Ti₃SrBa₂O₉ in P3m1, #156; HSEsol; theoretical E_gap: 3.83 eV
B₅P₃AsSb in R3m, #160; DFT-PBEsol (remark: doubtful: it relaxed to a cell whose proportions differ from the given one's by over 8%); formation energy: -0.09 eV/atom
Al₃ScO₆ in R3̄, #148; DFT-PBEsol (remark: doubtful); orientationally averaged effective hole mass (harmonic average): 1.352 m₀
SnGeO₄ in Cmmm, #65, [010]–[001] shear strain: +1.5%; DFT-PBE; strain energy: 0.549 meV atom⁻¹; shear stress: 1.050 GPa
FeMn₃Si₄ in R3, #146, [0001] axis strained by +2%, remaining dimensions unchanged; DFT-PBE; magnetic moment: 0.37 Bohr magnetons per atom
Sn₅Pb₃ in C222, #21; DFT-r2SCAN; cell volume per atom: 29.3 Å³ per atom
GaInN₂ in P4̄m2, #115, -2% biaxial strain parallel to (001); SevenNet-0 (machine-learned potential); cell volume per atom: 13.6 Å³ per atom
rutile HfO₂; LAK; cell volume per atom: 12.6 Å³ per atom [measured: HfO2 (P21/c): volume = 11.53 Å³/atom (diffraction)]
Na2O in Pnma, +2% uniaxial strain along [100]; DFT-r2SCAN; me*: 0.35 m₀
Nb₂SrBa₃O₉ in P6₃/mmc, #194, +1.5% strain applied along the [11̄00] axis; DFT-PBEsol; orientationally averaged effective hole mass (harmonic average): 2.304 m₀; strain energy: 1.254 meV atom⁻¹; axial stress under uniaxial loading (tensile positive): 1.746 GPa
Ti in Fm-3m; DFT (LDA); density of states N(E) averaged over approximately EF ± 0.2 eV: 1.756 states/eV per atom; mean Fermi velocity ⟨vF⟩: 3.407 10⁵ m/s
AlW₃ in Pm3̄n, #223; DFT-r2SCAN; bulk elastic modulus: 268 GPa